Simulation summary

DD-r2SCANH predicts that a silicon atom occupying a phosphorus lattice site in CsPO$_{2}$H$_{2}$ [Pnma] (1 in every 8 substituted) has a calculated widest gap near the Fermi level of 4.719 eV, a calculated gap between filled and empty levels of 3.838 eV, a net spin moment of the cell of 1 μB and a largest spin moment on one atom of 0.282 μB.
HSE12s gives a thin (100)-oriented layer of Co$_{3}$Si (thickness ≈ 8 Å, Ni substituted for the outermost Co) a calculated band gap of 0.00 eV.
mTASK gives the (100) surface of Rh2Si [Pnma] (10.7 Å film) a work function of 3.70 eV.
MACE-MPA-0 (machine-learned potential) gives neutral antimony on the silver site in AgPdBaSb$_{2}$ [P4/nmm] (30-atom supercell, referenced to the pure elements) a formation energy of 0.76 eV.
SevenNet-0 (machine-learned potential) gives Zn$_{8}$S$_{6}$TeSe [Pm] a shear modulus (Hill average) of 24.04 GPa, a Young's modulus (Hill average) of 64.06 GPa, a highest zone-centre vibration of the computed cell of 288.6 cm⁻¹, an energy of mixing from Zn4S3Te and Zn4S3Se in the R3m structure of 1.862 meV/atom, a Poisson's ratio (Hill average) of 0.333 and a longitudinal speed of sound in a polycrystal of 4.662 km/s.
SG4 predicts that the (010) surface of MgRuIn2 [Cmcm] (10.5 Å film) has a density of states within about 0.2 eV of the Fermi level of 0.385 states/eV per atom.
DFT (r2SCAN) predicts that neutral palladium on the silver site in AgPdPtB [R3m] (28-atom supercell, referenced to the pure elements) has a formation energy of 0.19 eV.
r2SCAN+rVV10 predicts that a chlorine atom occupying a selenium lattice site (next to 1 Mo and 2 V) in VMoSe$_{4}$ [Pmma] (12.5% Cl doping) has a density of states within about 0.4 eV of the Fermi level of 0.261 states/eV per atom, a spin polarisation near the Fermi level of -14.26 %, a net spin moment of the cell of 0.776 μB and a largest spin moment on one atom of 0.808 μB.
PET-MAD-S 1.6 (machine-learned potential) predicts that a cadmium atom occupying an indium lattice site (site 3 of 3) in AlIn$_{4}$Mg$_{3}$Ba$_{2}$ [P$\bar{4}$m2] (1 in every 16 substituted) has a substitution energy of 0.49 eV.
DFT (PBEsol) gives the AuCo$_{2}$Sc$_{4}$ (0001) surface [R$\bar{3}$m] (7.1 Å thick) a work function of 2.73 eV.
hybrid DFT (HSE06) predicts that a sodium atom occupying a lithium lattice site (site 1 of 2) in Föppl-structure dilithium peroxide (1 in every 36 substituted) has a calculated widest gap near the Fermi level of 4.637 eV and a calculated gap between filled and empty levels of 4.637 eV. Measurements on undoped LiO (P63/mmc) find an optical gap of 3.0 eV (powder, 295 K, UV/Vis diffuse reflectance).
optPBE-vdW predicts that a lead atom occupying a silicon lattice site (site 1 of 4) in Si$_{2}$CGe [Pmc2$_{1}$] (1 in every 16 substituted) (remark: doubtful: the cell, or its vacuum, may be too small for this result) has a density of states within about 0.4 eV of the Fermi level of 0.121 states/eV per atom.
hybrid DFT (HSE06) predicts that the AgTiZr (110) surface [I4mm] (8.7 Å thick) has a work function of 3.69 eV.
BLYP gives In$_{3}$Co$_{3}$Ni$_{4}$ [P2/m] a magnetic moment of 0.59 μB per atom.
DFT (PBEsol) gives the ZnMgSi$_{2}$O$_{6}$ (001) surface [C2/c] (9.9 Å thick) a calculated smallest direct gap of 2.549 eV.
DFT (r2SCAN) gives GaZn$_{2}$Ag [P4/mmm] a volume of 15.7 Å³ per atom.
r2SCAN-L predicts that SiSn [I2$_{1}$3] (remark: doubtful: it includes the strain energy of another functional's geometry) has a formation energy of 0.38 eV per atom.
HISS predicts that a thin (010)-oriented layer of Sn$_{4}$Au (around 12 Å in thickness) (remark: doubtful) has a density of states within about 0.2 eV of the Fermi level of 0.405 states/eV per atom.
SevenNet-l3i5+D3(BJ) (machine-learned potential) gives the TaAsO$_{5}$ (100) surface [P4/n] (16.6 Å thick) a surface energy of 1.26 J/m².
BEEF-vdW predicts that SiBiTe$_{3}$ [P$\bar{3}$1m] has an elastic constant C44 of 2.53 GPa and a Poisson's ratio (Hill average) of 0.248.
SOGGA predicts that HgCdZn$_{2}$As$_{8}$ [C222] has a formation energy of 0.00 eV per atom.
PET-OMat-S (machine-learned potential) gives the Fe$_{8}$Mn (110) surface [I4/mmm] (11.8 Å thick) a surface energy of 2.58 J/m².
DFT (r2SCAN) predicts that a germanium atom occupying a bismuth lattice site (site 1 of 2) in SiBi$_{4}$Se$_{7}$ [P$\bar{3}$m1] (1 in every 12 substituted) (remark: doubtful: it includes the strain energy of another functional's geometry) has a substitution energy of 0.52 eV.
PBEsol+DMFT predicts that the (010) surface of TaWMo2 [Immm] (4.5 Å film) has a largest lasting moment of a d shell in the paramagnet of 0.140 μB, a largest instantaneous moment of a d shell of 1.776 μB and a mass enhancement of the quasiparticles of 1.071.